When Ti3BeB5 (space group P-62m, #189) is calculated with GGA-PBEsol, the resistivity at 300 K of a square wire 8 nm wide is 20.0 μΩ cm.
We ran HSE on Sn16O31 (space group Fmm2, #42) and found that its theoretical band gap is 2.08 eV.
When K3CoO4 (space group I-42m, #121) is calculated with r²SCAN+U, the volume is 18.0 Å³/atom.
We ran r²SCANh, of the electrons alone, at long wavelengths on TlTaO3 (space group Pm-3m) and found that its birefringence is 0.000 and its refractive index is 2.509.
We ran GGA-PBEsol on KHg2 (space group Imma) and found that its volume is 30.0 Å³/atom. Experimentally, KHg2 (Imma) has a volume of 30.55 Å³/atom (diffraction).
When LiRu7N (space group Imm2, #44) is calculated with r²SCAN, the shear modulus is 144 GPa and the Young's modulus is 362 GPa.
We ran Boltzmann equation in r²SCAN on spinel magnesium cobaltite (temperature: 300) and found that its mean lattice thermal conductivity at 300 K by the Boltzmann equation in r2SCAN is 64.28 W/(m K), its lattice thermal conductivity in its worst direction at 300 K by the Boltzmann equation in r2SCAN is 64.28 W/(m K), its ratio of the best direction's lattice thermal conductivity to the worst's at 300 K by the Boltzmann equation in r2SCAN is 1.00, its mean width of the phonons, as a share of their frequency, at 300 K by the Boltzmann equation in r2SCAN is 0.39 % and its share of the lattice thermal conductivity that is tunnelling between modes at 300 K by the Boltzmann equation in r2SCAN is 1.68 %.
We ran r²SCAN on the (100) surface of Zn2Si5O12 (space group P212121) and found that its surface energy is 0.94 J/m2.
We ran r²SCAN on BaLa2CoS5 (space group I4/mcm) and found that its shear modulus is 35 GPa and its Young's modulus is 89 GPa.
We ran r²SCAN+rVV10 on Cu3GeS4 (space group I-42m, #121) and found that its lowest optical vibration at Γ is 89 cm⁻¹ and its highest vibration at Γ, without the longitudinal shift is 369 cm⁻¹.
When CaPd5 (space group P6/mmm, #191) is calculated with r²SCAN, the net moment is 0.00 μB/atom.
When GeSiTe3 (space group C2, #5) is calculated with HSE, the volume is 36.5 Å³/atom.
We ran r²SCAN+U on Ag5CuO8 (space group P-1) and found that its shear modulus is 32 GPa and its Young's modulus is 84 GPa.
When PtZn3 (space group Pm-3m, #221) is calculated with r²SCAN, the energy of formation is -0.40 eV/atom.
When Ca2InO(OH)3 (space group P2_1/m, #11) is calculated with r²SCAN, the theoretical least direct gap is 1.71 eV.
We ran r²SCAN+rVV10 on Y4N3S (space group R-3m) and found that its contrast of the reflectance between polarisations at 1064 nm is 8 points.
When the (0001) facet of sodium hexafluoroaluminate (Na3AlF6) (space group R3, #146) is calculated with r²SCAN, the surface energy is 0.55 J/m2.
When Tl2PbS2 (space group R-3m, #166) is calculated with r²SCAN+rVV10, the shear modulus is 16 GPa and the Young's modulus is 42 GPa.
When the (001) Y5ZnSe4 surface (space group I4/m, #87) is calculated with r²SCAN, the surface energy is 0.70 J/m2.
When the (11-1) Ga3BN4 surface (space group Cm, #8) is calculated with r²SCAN, the surface energy is 1.39 J/m2.
We ran r²SCAN on hafnium trialuminide (HfAl3) (space group P4/mmm, #123) and found that its net moment is 0.00 μB/atom.
When AuGa (space group Pnma) is calculated with GGA-PBEsol, the bulk modulus is 108 GPa.
We ran phonons at Γ and the response to a field (r²SCAN) on β-PtI2 (space group P21/c) and found that its static permittivity, as AMSET was given it is 7.9 and its polar phonon's effective energy is 7 meV.
We ran r²SCAN+rVV10 on Hg2PoF5 (space group P4_12_12, #92) and found that its net moment is 0.00 μB/atom.
We ran HSE on CuPt-ordered In0.5Ga0.5Sb and found that its theoretical least direct gap is 0.16 eV. Measurements on In0.5Ga0.5Sb (alloy, F-43m) find a band gap of 0.34 eV.
We ran r²SCAN+U on Sr16Cu8O23 (space group P-1, #2) (remark: without scattering by spins) and found that its lattice thermal conductivity along a at 300 K by the Boltzmann equation in r2SCAN+U is 5.59 W/(m K), its lattice thermal conductivity along b at 300 K by the Boltzmann equation in r2SCAN+U is 5.08 W/(m K), its lattice thermal conductivity along c at 300 K by the Boltzmann equation in r2SCAN+U is 4.86 W/(m K), its lattice thermal conductivity in its best direction at 300 K by the Boltzmann equation in r2SCAN+U is 5.64 W/(m K) and its mean lattice thermal conductivity with one isotope of each element at 300 K by the Boltzmann equation in r2SCAN+U is 5.23 W/(m K).
We ran r²SCAN on KTP-type TlTiO(AsO4) and found that its energy of formation is -2.07 eV/atom.
When RbTlIn2Se4 (space group P4/nbm) is calculated with r²SCAN+rVV10, the shear modulus is 17 GPa and the Young's modulus is 42 GPa.
When Ti3P2Se (space group P6_3/mmc, #194) is calculated with r²SCAN with the coupling to phonons, the Sommerfeld coefficient γ in r2SCAN is 9.74 mJ/(mol K²).
When Ca2Al3Hf18N23 (space group R3m) (wavelength: 800, thickness: 10) is calculated with r²SCAN, for the best-conducting or the mean polarisation, the energy of the lowest plasmon for the best-conducting or the mean polarisation is 2.95 eV.
When KBaPb2Hf2TiTaS12 (space group P-1, #2) is calculated with r²SCAN, the bulk modulus is 40 GPa.
We ran r²SCAN on the (001) surface of NbZn2Ga (space group Cmcm) and found that its surface energy is 1.43 J/m2.